First-principles data

Compound, Space group, Case, experiment, Functional, Remark, Result
BaMn₂P₂ (barium manganese phosphide), I4/mmm, "Se at the P position, 1 in 10", -, SevenNet-l3i5 (machine-learned potential), -, substitution energy 0.05 eV
ordered ZnS₀.₅Te₀.₅, R3m, "Ga at the Zn position (next to 3 S and 1 Te), 7.14% Ga", undoped ZnS0.5Te0.5 (alloy): band gap = 2.36 eV, DFT (PBEsol), -, computed widest gap near the Fermi level 0.798 eV; computed gap between filled and empty levels 0.000 eV
TaNbC (tantalum niobium carbide), P3m1, "W at the Nb position, 1 in 9", -, r2SCAN meta-GGA, -, lattice constant a 3.118 Å; lattice constant c 4.942 Å; mean distance from the doped site to its 3 nearest neighbours 2.156 Å; change in volume per atom -0.751 %
Sr2Ca2SiGe, Pmn21, "(100) surface, 4.9 Å film", -, PW91, -, work function 2.10 eV
Hf₃SnS₈ (hafnium tin sulfide), P-3m1, "neutral H in an interstitial position, 36-atom cell, from the pure elements", -, DFT (PBE), doubtful: it includes the strain energy of another functional's geometry, formation energy 0.81 eV
hexagonal close-packed Pb, -, -, volume = 29.31 Å³/atom (diffraction), EAM (force field), -, volume 30.4 Å³/atom
RhF₃ (rhodium fluoride), R-3c, "(11-20)-oriented surface, 7.3 Å film", -, DFT (PBEsol), -, mean distance to the nearest neighbour 1.936 Å; distance between the film's outermost nuclei 6.968 Å; shortest distance between two atoms 1.872 Å
Mg3CdZn2O6, P3m1, "neutral Cd-on-Mg antisite (site 1 of 3), 36-atom cell", -, DFT (PBE), -, mean outward shift of the defect site's first shell of neighbours 0.198 Å; largest shift of a host atom 0.205 Å
ordered Ge₀.₅Si₀.₅O₂(010), Cmmm, 9.2 Å film, -, HSE06@PBE, -, ionization potential 8.87 eV
Mo₃Ge₂Si₄(001), C2/m, 6.2 Å film, -, DFT (PBE), -, surface energy 1.78 J/m2
Ti2SiGe, Pmma, "Sb substituting for Si, 25% Sb", -, r2SCAN meta-GGA, -, density of states within about 0.4 eV of the Fermi level 0.573 states/eV per atom
Fe₂VN₃ (iron vanadium nitride), P3m1, "Mn at the vanadium position, 1 in 4", -, DFT (PBEsol), doubtful, net spin moment of the cell 1.893 μB
ordered Sn₀.₅Ge₀.₅S₁.₅Se₀.₅, P3m1, "neutral vacancy on the S sublattice (site 1 of 3), 24-atom cell", -, r2SCAN0, -, computed widest gap near the Fermi level 1.417 eV; computed gap between filled and empty levels 1.417 eV
YGaAl₂N₄ (yttrium gallium aluminum nitride), P3m1, "neutral O in an interstitial position, 32-atom cell", -, LAK, -, computed widest gap near the Fermi level 2.801 eV; computed gap between filled and empty levels 2.801 eV
tetragonal BaNi2As2, I4/mmm, -, "band gap = 0 eV (metallic, no gap)", r2SCAN meta-GGA, -, computed band gap 0.00 eV
MoSiC₂, P3m1, -, -, DFT (PBEsol), -, density of states within about 0.4 eV of the Fermi level 0.411 states/eV per atom
ordered InP₀.₅As₀.₅(11-20), R3m, 8.6 Å film, -, DFT (PBEsol), -, electron affinity 4.14 eV
Mg3ZnO4, C2/m, -, -, DFT (PBEsol), -, shortest distance between two atoms 2.096 Å
BaCO₃(001), Pnma, 17.7 Å film, -, DFT (PBE), -, electron affinity 0.81 eV
Sr₂WCrO₆ (strontium tungsten chromium oxide), P4/mmm, -, -, SCAN, -, computed band gap 0.00 eV
hexagonal-diamond Ge(11-20), P6₃/mmc, "8.1 Å film, hydrogen-capped", -, DFT (PBEsol), -, electron affinity 3.37 eV
ordered HfMo₀.₅W₀.₅O₅, Pm, -, -, r2SCAN meta-GGA, doubtful: the cell and its end members may not have kept one structure, energy of mixing from HfWO5 and HfMoO5 in the Pmc21 structure 0.866 meV/atom
Ti₃CN₂, P-3m1, -, -, r2SCAN meta-GGA, -, formation energy -1.67 eV/atom
LiSbSe₂(010), P2₁/m, 14.4 Å film, -, rev-vdW-DF2, doubtful: it includes the strain energy of another functional's geometry, surface energy 0.25 J/m2
YSc₂N₃ (yttrium scandium nitride), C2/m, "(010)-oriented surface, 14.8 Å film", -, PBE0, -, ionization potential 3.61 eV
intermetallic FeRu₃(0001), P6₃/mmc, 10.4 Å film, -, DFT (PBEsol), doubtful, work function 5.14 eV
ordered SnPtS₃.₅Se₀.₅, Cm, "two-dimensional (2D) nanosheet, 1 layer", -, PBE+D3(BJ), -, cleavage energy 0.37 J/m2
ordered Sn₀.₅Ge₀.₅Se, R3m, -, -, DFT (PBE), -, formation energy -0.32 eV/atom
beta-GaS, -, "Hg at the Ga position, 6.25% Hg", -, PBE0, -, computed gap between filled and empty levels 0.000 eV
BaSnS2, P21/c, "(010) surface, 12.1 Å film", -, DFT (PBEsol), -, ionization potential 3.77 eV
α-Ta, -, -, volume = 18.01 Å³/atom (diffraction), DFT (PBEsol), -, volume 17.7 Å³/atom
antiperovskite Ca₃PbO, Pm-3m, -, -, PBE+D3(BJ), doubtful, longitudinal speed of sound in a polycrystal 4.797 km/s; transverse speed of sound in a polycrystal 2.994 km/s; elastic Debye temperature 349.3 K